HSEsol gives a neutral Ni-site vacancy (V_Ni) in Pd2NiSe4 (space group Imma) (28-atom supercell) a density of states within about 0.4 eV of the Fermi level of 0.401 states/eV per atom. DFT (LDA) predicts that Co2FeAl (space group Fm-3m) has a density of states within about 0.4 eV of the Fermi level of 0.576 states/eV per atom, a spin polarisation near the Fermi level of -25.52 % and a largest spin moment on one atom of 2.617 μB. Measurements on CoFe0.5Al0.5 (Pm-3m) find an ordered moment of 2.68 μB (film, 10 nm, for Fe, 300 K, XMCD sum rules). hybrid DFT (HSE06) gives Pt substituting for Pd (next to 4 Au, 4 In and 3 Pd) in Pd3Au2In2Sn (space group R3m) (16.7% Pt) a density of states within about 0.4 eV of the Fermi level of 0.287 states/eV per atom. vdW-DF2 gives Mg2Ir5AlB2 (space group P4/mbm) a density of states within about 0.4 eV of the Fermi level of 0.281 states/eV per atom. DFT (LDA) gives rock salt tantalum carbide a density of states within about 0.4 eV of the Fermi level of 0.319 states/eV per atom. HISS gives NbW5Mo2 (space group I4/mmm) a density of states within about 0.4 eV of the Fermi level of 0.299 states/eV per atom. GAM gives Ta2NbWS8 (space group P3m1) a density of states within about 0.4 eV of the Fermi level of 0.503 states/eV per atom. r2SCAN+rVV10 gives a neutral V vacancy (site 2 of 2) in V5RuSi2 (space group P-4m2) (32-atom cell) a density of states within about 0.4 eV of the Fermi level of 0.650 states/eV per atom. rev-vdW-DF2 predicts that Zn incorporated on the In sublattice (Zn_In) (site 4 of 4) in In4Au3SnBi (space group P3m1) (substitution level 1/16) has a density of states within about 0.4 eV of the Fermi level of 0.371 states/eV per atom. DFT (PBEsol) gives Pd5ZnP (space group P4/mmm) a density of states within about 0.4 eV of the Fermi level of 0.478 states/eV per atom. MVS predicts that Ga incorporated on the Ge sublattice (Ga_Ge) (site 1 of 2) in SrLaRu2Ge2 (space group P4mm) (substitution level 1/8) has a density of states within about 0.4 eV of the Fermi level of 0.597 states/eV per atom. r2SCAN+SOC gives Ti2IrRh9 (space group P4/mmm) a density of states within about 0.4 eV of the Fermi level of 0.847 states/eV per atom. SG4 predicts that Pb substituting for Ga in LaIr2Ga2 (space group I4/mmm) (1 in 10) has a density of states within about 0.4 eV of the Fermi level of 0.465 states/eV per atom. BEEF-vdW gives MgHf3Pd4 (space group P4/mmm) a density of states within about 0.4 eV of the Fermi level of 0.852 states/eV per atom. DFT (PBEsol) gives La2Ru3Ni (space group R-3m) a density of states within about 0.4 eV of the Fermi level of 0.946 states/eV per atom. TPSS gives a neutral Hf-site vacancy (V_Hf) in MgHfNi4 (space group F-43m) (24-atom supercell) a density of states within about 0.4 eV of the Fermi level of 0.877 states/eV per atom.